Calculated properties

formula & symmetry & case & method & remark & result & experiment \\
\hline
Ti$_2$ZnAl$_3$ & No. 194 & - & PET-OMAD-S (machine-learned potential) & - & cell volume per atom 15.3 Å³/atom & - \\
Al$_3$As$_2$Sb & No. 44 & +1.5% (010) biaxial strain & DFT-r2SCAN & - & frequency of the lowest Γ-point optical mode (negative values denote imaginary frequencies) 82.84 1/cm; directionally averaged lattice thermal conductivity κ$_L$ at 300 K 46.46 W m-1 K-1; directionally averaged lattice thermal conductivity at 300 K without isotope scattering 47.66 W m-1 K-1 & - \\
WIr$_2$Ni & No. 123 & - & r²SCAN+rVV10 & - & DOS within ~0.2 eV of E$_F$ 0.923 states/eV per atom; ⟨v$_F$⟩ 3.010 10⁵ m/s & - \\
AsPO2F6 & P-1 & - & r²SCAN+D3(BJ) & - & m$_e$* 1.14 m_e & - \\
NbW$_4$Mo & No. 12 & under 2 GPa & optB88-vdW & - & DOS within ~0.2 eV of E$_F$ 0.415 states/eV per atom & - \\
scheelite-type BaMoO4 & I41/a & -1.5% biaxial strain in the (001) plane & TPSSh & - & calculated direct band gap 5.150 eV & unstrained BaMoO4 (scheelite, I41/a): optical gap = 4.5 eV (powder, ball-milled 5 h at 500 rpm, crystallite size 24 nm, UV-Vis absorption) \\
ScTa5 & Cmmm & on the lattice of ScMo5 & OFR2 & - & DOS within ~0.2 eV of E$_F$ 1.379 states/eV per atom & - \\
Tl$_3$Ga$_3$SeS$_2$Te$_3$ & No. 1 & under 2 GPa & rVV10 & without LO-TO splitting & highest Γ-point phonon frequency 315 1/cm & - \\
PbZn3TeSSe2 & Cm & - & DFT-PBEsol & - & one-third of the trace of the high-frequency dielectric tensor 9.433; directionally averaged long-wavelength refractive index 3.071 & - \\
LuZr$_3$ & No. 187 & - & DFT-r2SCAN & - & DOS within ~0.2 eV of E$_F$ 0.985 states/eV per atom; ⟨v$_F$⟩ 2.540 10⁵ m/s; isotropically averaged Drude plasma energy 2.902 eV; ab-plane unscreened plasma frequency 3.265 eV; direction-averaged ρλ 21.20 10⁻¹⁶ Ω m²; ab-plane ρ × λ 17.47 10⁻¹⁶ Ω m² & - \\
ScTi$_2$B$_6$ & No. 191 & - & LAK & - & DOS within ~0.2 eV of E$_F$ 0.179 states/eV per atom & - \\
LaRuC$_2$ & No. 38 & - & DFT-PBEsol & - & bulk modulus B 161 GPa & - \\
InAl$_3$PAs$_3$ & No. 156 & - & LC-ωPBE & - & calculated band gap 6.04 eV & - \\
wurtzite boron phosphide & - & -1% (0001) biaxial strain & DFT (LDA) & - & cell volume per atom 11.1 Å³/atom & unstrained BP (F-43m): volume = 11.68 Å³/atom (diffraction) \\
TiVN & No. 129 & - & DFT-PBEsol & without LO-TO splitting & highest Γ-point phonon frequency 646 1/cm & - \\
Ga$_2$SbS$_4$ & No. 87 & +0.8% (001) biaxial strain & DFT-PBEsol & - & frequency of the lowest Γ-point optical mode (negative values denote imaginary frequencies) -32.40 1/cm & - \\